{"formula": "α-AuO2F6", "case": "+4.5% isotropic strain within the (001) plane", "xc": "r²SCAN+D3(BJ)", "lattice parameter a [Å]": 4.930, "lattice parameter b [Å]": 5.184, "lattice parameter c [Å]": 4.849, "theoretical density [g/cc]": 4.976, "mean nearest-neighbor separation [Å]": 1.751, "shortest F–neighbor distance in the first coordination shell [Å]": 1.917, "experimental value": "AuO2F6 (P-1): a = 4.935, b = 4.98, c = 5.013 Å (single crystal, 151 K, single-crystal X-ray diffraction, on the paper's own axes)"}